DFT results

Pt2PdAl in P4/mbm, #127 / r2SCAN+SOC / average DOS within approximately ±0.4 eV of the Fermi level 0.550 states/eV per atom
Sc3AlSi2 in Immm / HSE06 hybrid DFT / V/N 18.7 Å^3/atom
Al3InAsBi3 in Pmm2, #25 / r2SCAN meta-GGA / V/N 31.1 Å^3/atom
In2GeO in R-3m / MACE-MPA-0 (machine-learned potential) / elastic stiffness constant C44 8.95 GPa / Poisson's ratio νH in the Hill approximation 0.385 / longitudinal acoustic velocity (polycrystalline average) 3.335 km/s / polycrystalline transverse sound velocity 1.443 km/s / θD^el 178.5 K
SrSnF6 in Fm-3m, #225 / DFT-LDA / B0 60 GPa
CaScCu2Sn2 in P-3m1, #164 / MACE-MPA-0 (machine-learned potential) (remark: without LO-TO splitting) / highest optical phonon frequency at Γ 187 cm⁻¹
YScCS in R3m, #160 / r2SCAN meta-GGA / heat of formation -1.57 eV/atom
Mg2AgZn3 in R-3m, #166 / r2SCAN meta-GGA / V/N 16.7 Å^3/atom
NbO-type tungsten mononitride, -2% biaxial strain parallel to (001) / OFR2 / V/N 11.1 Å^3/atom; vs measured: unstrained WN (P-6m2): volume = 10.23 Å³/atom (diffraction)
MgZnTe2 in P-4m2, +1% biaxial strain in the (100) plane / AM05 / strain energy per atom 1.561 meV per atom / average of the two in-plane principal stresses (tension taken as positive) 0.717 GPa
CsBrF2 in Pnnm, #58, under 8 GPa pressure / r2SCAN+D4 / V/N 19.6 Å^3/atom
MgCd5S6 in Cm, -2.4% biaxial strain in the (010) plane / r2SCAN+rVV10 / V/N 24.0 Å^3/atom
NbTa2W3 in P2/m, #10 / r2SCAN+SOC / heat of formation -0.05 eV/atom
Ag2Pb2S3 in C2/m, #12, fixed Na2Pb2S3 cell / evGW@r2SCAN / calculated lowest direct bandgap 1.712 eV
α-elemental tin / PET-OMat-S (machine-learned potential) (remark: without LO-TO splitting) / highest optical phonon frequency at Γ 177 cm⁻¹; vs measured: Sn (alpha (diamond cubic), Fd-3m): highest zone-centre phonon = 196.7 cm⁻¹ (film, 300 K, Raman mapping)
YRh2Ga2 in Fmmm / HSE06 hybrid DFT / V/N 17.7 Å^3/atom